At the MACE-MPA-0 (machine-learned potential) level, monoclinic Au5In3Se4 in C2/m shows an atomic volume of 27.9 Å³ per atom. At the GGA-PBE level, monoclinic Al6CuRu2 in C2/m (at a pressure of 5 GPa) shows an atomic volume of 13.7 Å³ per atom. According to LDA, trigonal La2O3 in P-3m1 has an atomic volume of 15.6 Å³ per atom. Experiment gives La2O3 (Ia-3) a volume of 18.62 Å³/atom (diffraction). At the MACE-MPA-0 (machine-learned potential) level, Lu4CoSn8 in Pmm2 shows an atomic volume of 24.2 Å³ per atom. At the GFN1-xTB (tight binding) level, Si2CN4 in Aea2 shows an atomic volume of 14.3 Å³ per atom. According to r²SCAN, orthorhombic LiSbSe2 in Fddd has an atomic volume of 23.1 Å³ per atom. At the r²SCAN level, monoclinic MoHfS5 in Pm (at a pressure of 2.5 GPa) shows an atomic volume of 23.3 Å³ per atom. According to GGA-PBE, trigonal Na3AsP2H18 in P-3m1 (+0.75% (10-10) biaxial strain) has an atomic volume of 9.4 Å³ per atom. At the MACE-MPA-0 (machine-learned potential) level, MnVPSb in P3m1 (at 2 GPa) shows an atomic volume of 15.5 Å³ per atom. At the rev-vdW-DF2 level, tetragonal HfPbO2S in P4/mmm shows an atomic volume of 17.4 Å³ per atom. At the PET-MAD-S 1.6+D3(BJ) (machine-learned potential) level, orthorhombic ordered Mg0.5Zn0.5O in Cmmm (relaxed from Cmmm structure 1) shows an atomic volume of 12.2 Å³ per atom. At the r²SCAN level, tetragonal WTiO4 in I-4m2 shows an atomic volume of 10.9 Å³ per atom. At the PET-OMat-S (machine-learned potential) level, Mn3Co3Pt2 in P-4m2 (+0.5% uniaxial strain along [001]) shows an atomic volume of 12.7 Å³ per atom. According to Stillinger-Weber (force field), CdHgSSe in R3m (-1.5% uniaxial strain along [0001]) has an atomic volume of 26.2 Å³ per atom. According to PBEsol+D3(BJ), InP (-0.5% (001) biaxial strain) has an atomic volume of 25.1 Å³ per atom. Measurements on unstrained InP (F-43m) find a volume of 25.03 Å³/atom (diffraction). At the SevenNet-0 (machine-learned potential) level, hexagonal MoTiNb2Ta2N6 in P-6 shows an atomic volume of 11.5 Å³ per atom.